DFT results

Task: estimate the revPBE result for rhombohedral BaTiO3 [R3m, rhombohedral] (remark: doubtful: it includes the strain energy of another functional's geometry).
Answer: total-energy difference E − E_Pm-3m -20.66 meV/atom

Task: estimate the PBE result for Hg3Zn [Fm-3m, cubic] (remark: doubtful: it includes the strain energy of another functional's geometry).
Answer: total-energy difference E − E_Pm-3m -3.12 meV/atom

Q: What does HSE06 give for tetragonal PbTiO3 (remark: doubtful: it includes the strain energy of another functional's geometry)?
A: The total-energy difference E − E_Pm-3m is -37.58 meV/atom.

Q: What does rigid-ion Morse (force field) give for SrZrO3 [R3m, rhombohedral]?
A: The total-energy difference E − E_Pm-3m is 0.00 meV/atom.

Task: estimate the PBE result for hexagonal YAlO3 [P63/mmc] (remark: doubtful).
Answer: total-energy difference E − E_Pm-3m -57.36 meV/atom

Q: What does rev-vdW-DF2 give for rock-salt PbSe [Fm-3m, cubic]?
A: The total-energy difference E − E_Pm-3m is -205.2 meV/atom.

Task: estimate the RPBE result for SnZrO3 [Pm-3m] (started as Pmmm).
Answer: total-energy difference E − E_Pm-3m 0.01 meV/atom

Task: estimate the PBEsol result for YF3 [Pm-3m, cubic] (started as R32).
Answer: total-energy difference E − E_Pm-3m 0.00 meV/atom

Task: estimate the LDA result for WO3 [P4/nmm] (remark: doubtful: it includes the strain energy of another functional's geometry).
Answer: total-energy difference E − E_Pm-3m -25.46 meV/atom

Task: estimate the CHGNet 0.3.0 (machine-learned potential) result for PbZrO3 [Pnma, orthorhombic].
Answer: total-energy difference E − E_Pm-3m -53.78 meV/atom

Q: What does LDA+U give for SrTiO3 [P4mm, tetragonal] (remark: doubtful: it includes the strain energy of another functional's geometry)?
A: The total-energy difference E − E_Pm-3m is 0.21 meV/atom.

Task: estimate the PET-OMat-S (machine-learned potential) result for Te [Pm-3m] (started as R-3m) (remark: doubtful: it includes the strain energy of another functional's geometry).
Answer: total-energy difference E − E_Pm-3m -0.59 meV/atom

Task: estimate the PBE result for cubic BaZrO3 (started as Amm2).
Answer: total-energy difference E − E_Pm-3m 0.10 meV/atom, Voigt-Reuss-Hill Poisson ratio ν_VRH 0.245, longitudinal sound velocity vl (polycrystalline) 6.701 km s⁻¹, polycrystalline shear wave velocity 3.895 km s⁻¹ and ΘD (elastic) 518.7 K
When BaZrO3 (Pm-3m) is measured, the Poisson's ratio is 0.237 (polycrystal, 96% dense, 298 K) and the Debye temperature is 544 K (from elastic constants, ultrasonic pulse echo).

Task: estimate the PBEsol result for SrHfO3 [P4/mbm, tetragonal].
Answer: total-energy difference E − E_Pm-3m -29.77 meV/atom

Q: What does r²SCAN give for SrNbO3 [Imma, orthorhombic] (remark: doubtful: it includes the strain energy of another functional's geometry)?
A: The total-energy difference E − E_Pm-3m is -5.73 meV/atom.

Q: What does SCAN give for NiGe [F-43m] (remark: doubtful: it includes the strain energy of another functional's geometry)?
A: The total-energy difference E − E_Pm-3m is 321.9 meV/atom.

Q: What does PBE+D3(BJ) give for rock-salt RbF [Fm-3m, cubic] (remark: doubtful: it includes the strain energy of another functional's geometry)?
A: The total-energy difference E − E_Pm-3m is -77.42 meV/atom.

Q: What does PBE give for orthorhombic perovskite SrSnO3 [Pnma, orthorhombic]?
A: The total-energy difference E − E_Pm-3m is -48.26 meV/atom.

Task: estimate the r²SCAN result for tetragonal CsPbI3 (remark: doubtful: it includes the strain energy of another functional's geometry).
Answer: total-energy difference E − E_Pm-3m -20.22 meV/atom

Q: What does PET-OMAD-S (machine-learned potential) give for Bi [P4/nmm, tetragonal]?
A: The total-energy difference E − E_Pm-3m is 0.00 meV/atom.

Q: What does r²SCAN give for Mg3ZnO4 [P4/mmm, tetragonal]?
A: The total-energy difference E − E_Pm-3m is 1.65 meV/atom.

Q: What does MACE-MPA-0 (machine-learned potential) give for hcp Ge [P63/mmc, hexagonal]?
A: The total-energy difference E − E_Pm-3m is 107.1 meV/atom.

Task: estimate the WC result for rhombohedral BiAlO3 [R3c, rhombohedral] (started as P1) (remark: doubtful: it includes the strain energy of another functional's geometry).
Answer: total-energy difference E − E_Pm-3m -44.85 meV/atom

Task: estimate the LDA result for CaSnO3 [Amm2, orthorhombic].
Answer: total-energy difference E − E_Pm-3m -31.90 meV/atom